DFT results

* Ba2N3Nb [C2/c], neutral nitrogen vacancy (VN): r2SCAN meta-GGA vacancy-induced change in total magnetic moment 1 μ_B
* Ag2CdS3SiTe [Cm]: HSE06 hybrid DFT theoretical E_gap 1.50 eV
* ordered Hg0.2Cd0.8Te [R3m]: HSE06 hybrid DFT theoretical E_gap 1.03 eV; vs lab value: Hg0.2Cd0.8Te (alloy, F-43m): band gap 1.05 eV (300 K, optical transmission)
* B4TaW3 (013) [Pmm2]: r2SCAN meta-GGA surface energy 2.77 J m⁻²
* AlHfScSi2 [Imm2]: r2SCAN meta-GGA mean formation energy of a set of vacancies 1.85 eV
* CuAl5 [P4/mmm]: r2SCAN+rVV10 rigidity modulus 42 GPa, modulus of elasticity 112 GPa
* CrO6V3 [P1]: r2SCAN+U volume 10.0 A^3/atom
* BiO6SbSr [P312]: an optimally tuned hybrid with spin-orbit coupling theoretical E_gap 4.08 eV
* AlC3La3 [P21/c]: r2SCAN meta-GGA volume 18.6 A^3/atom
* Cd7Hg8S8Te8V [P1]: r2SCAN+rVV10 (remark: the magnetic order is undecided) maximum local moment m_max 2.34 μ_B, μ0M 0.04 T, FM stabilisation energy against the most favourable competing order 1 meV per magnetic atom
* Hf8Si(CN2)15N2 [P1]: r2SCANh theoretical Eg^SOC 3.76 eV, density ρ 3.77 g/cm3, energy above the convex hull of competing phases 90 meV per atom
* Zr2AlSi2 [P4/mbm]: r2SCAN meta-GGA formation energy per atom -0.69 eV/atom
* NaCa8SmTi10Si10O50 [P1], (01-1) surface: r2SCAN meta-GGA (remark: perhaps lowered by a distortion) surface energy 1.58 J m⁻²
* BeCd2O3 [Cmc21]: HSE06 hybrid DFT electron complexity factor (HSE06) 1, HSE06 conduction-band effective mass in the light-mass direction 0.28 m_e, HSE06 electron effective mass along the heaviest direction 0.34 m_e, assured n-type complexity factor calculated with the HSE06 hybrid functional 1, assured conduction-band density of states effective mass at the HSE06 level 0.29 m_e, minimum direct CB1–CB2 splitting near the CBM (HSE06, up to 5 eV) 4.09 eV
* CuLuPd2 [Pnma]: r2SCAN meta-GGA incompressibility 135 GPa
* ordered CuAlTe1.5S0.5 [C2]: r2SCAN+rVV10 density ρ 5.04 g/cm3, energy above the convex hull of competing phases 33 meV per atom, cohesion energy 3.79 eV/atom
* LuO54Zr26 [Fm-3m]: r2SCAN meta-GGA volume 11.0 A^3/atom
* L-FOSb: G0W0 with the Bethe-Salpeter equation (from r2SCAN) (remark: estimated for the indirect exciton, with the direct one at 5.13 eV) theoretical optical gap E_opt from G_0W_0 plus the Bethe-Salpeter equation 4.75 eV
* Hg3Mg4Sn (001) [P4/mmm]: r2SCAN meta-GGA surface energy 0.58 J m⁻²
* AsCuGeTe (010) [Pca21]: r2SCAN meta-GGA VBM depth below vacuum 4.47 eV
* NScTi3 [Pmn21]: r2SCAN meta-GGA formation energy per atom -0.79 eV/atom
* F56I8Xe7Zn [C2/m]: r2SCAN+rVV10 volume 16.2 A^3/atom
* AsFeLi [P4/nmm]: r2SCAN meta-GGA rigidity modulus 36 GPa, modulus of elasticity 87 GPa
* CuO8TbW2 [P-1]: r2SCAN meta-GGA self-trapped hole level depth 1.04 eV, self-trapping energy EST of a hole 0.46 eV